{"formula": "Ca2CuZn2As3", "sg": "P63/mmc, #194", "xc": "r²SCAN", "atomic volume [Å³/atom]": 20.4}
{"formula": "RbSc3O5", "sg": "Pnma, #62", "xc": "r²SCAN", "atomic volume [Å³/atom]": 14.0}
{"formula": "La4Au3Ga", "sg": "Pmm2", "xc": "r²SCAN", "atomic volume [Å³/atom]": 27.9}
{"formula": "Sr2Zn2Ga", "sg": "C2/c, #15", "xc": "r²SCAN", "atomic volume [Å³/atom]": 25.7}
{"formula": "BaZnSn2S6", "sg": "C2/c, #15", "xc": "r2SCAN+rVV10", "atomic volume [Å³/atom]": 25.7}
{"formula": "La3As2P", "sg": "Immm, #71", "xc": "r2SCAN+rVV10", "atomic volume [Å³/atom]": 28.9}
{"formula": "ScOF", "sg": "Fddd, #70", "xc": "r²SCAN", "atomic volume [Å³/atom]": 11.6, "experimental value": "ScOF (P21/c): volume = 11.46 Å³/atom (diffraction)"}
{"formula": "C14H10O2", "sg": "P-1", "xc": "r2SCAN+rVV10", "atomic volume [Å³/atom]": 9.2}
{"formula": "Rb2UI4Br2", "sg": "C2/m, #12", "xc": "r2SCAN+U", "atomic volume [Å³/atom]": 43.3}
{"formula": "Nb6CrRu", "sg": "I4/mmm, #139", "xc": "r²SCAN", "atomic volume [Å³/atom]": 16.6}
{"formula": "La4IrIn3", "sg": "P4/mmm, #123", "xc": "r²SCAN", "atomic volume [Å³/atom]": 28.8}
{"formula": "Y2Sc3Sn4", "sg": "P21/c", "xc": "r²SCAN", "atomic volume [Å³/atom]": 25.2}